First-principles data

PbSnSi₃CGe₄ in #8 was studied in GGA-PBE, where its volume equals 22 Å³/atom.

Within CHGNet 0.3.0 (machine-learned potential), fluorite CdF₂ is found to have a volume of 14 Å³/atom. Experiment gives CdF2 (Fm-3m) a volume of 13.03 Å³/atom (diffraction).

In₂S₃ in #166 was studied in r2SCAN+D3(BJ), where its volume equals 22 Å³/atom. Experimentally, In2S3 (R-3c) has a volume of 21.83 Å³/atom (diffraction).

Li₆Sb₂Se₅S in #1 was studied in GGA-PBEsol, where its volume equals 22 Å³/atom.

Within GGA-PBEsol, Mg4Sn2SiGeN8 in P1 is found to have a volume of 13 Å³/atom.

Within PBE+D3(BJ), Ta2Nb2SSe7 in Cm is found to have a volume of 21 Å³/atom.

LaMnAs in P4/nmm was studied in SevenNet-0 (machine-learned potential), where its volume equals 21 Å³/atom.

α-ZrSi in #62 was studied in GGA-PBEsol, where its volume equals 17 Å³/atom. When it is measured, the volume is 17.41 Å³/atom (diffraction).

Within SevenNet-l3i5+D3(BJ) (machine-learned potential), ZnSn₅O₆ in #6 is found to have a volume of 17 Å³/atom.

La4MgZn3 in Im-3m was studied in PET-MAD-S 1.6 (machine-learned potential), where its volume equals 27 Å³/atom.

Within SevenNet-0+D3(BJ) (machine-learned potential), Ga₃CaSr₂Ge₃H₃ in #146 is found to have a volume of 18 Å³/atom.

Within GGA-PBE, NbZrBSi in #160 is found to have a volume of 16 Å³/atom.

K4I3Cl in Pm-3m was studied in GGA-PBEsol, where its volume equals 41 Å³/atom.

Within PET-OMat-S+D3(BJ) (machine-learned potential), Hg2Mg3Zn3S4Se4 in P1 is found to have a volume of 24 Å³/atom.

Ga₃AlO₆ in #8 was studied in GGA-PBE, where its volume equals 11 Å³/atom.

Within MACE-MPA-0 (machine-learned potential), Ge₇Si in #12 is found to have a volume of 23 Å³/atom.

Within Stillinger-Weber (force field), HgCdSeTe in #160 is found to have a volume of 31 Å³/atom.

Within MACE-MPA-0 (machine-learned potential), Cs5RbO2Br2 in I4/mmm is found to have a volume of 39 Å³/atom.

Within GGA-PBE, CuCoSi₂ in #31 is found to have a volume of 13 Å³/atom.

Within GGA-PBE, SnZrHf₂O₈ in #8 is found to have a volume of 14 Å³/atom.

Within PET-OMat-S (machine-learned potential), AlCu₄ in #166 is found to have a volume of 13 Å³/atom.

Within LDA, HfMgO₃ in #148 is found to have a volume of 11 Å³/atom.

SnZrS₄ in #10 was studied in PET-OMat-S+D3(BJ) (machine-learned potential), where its volume equals 22 Å³/atom.

Within PET-OMAD-S+D3(BJ) (machine-learned potential), Bi₂Te₃ in #166 is found to have a volume of 32 Å³/atom. In the lab, it shows a volume of 33.95 Å³/atom (diffraction).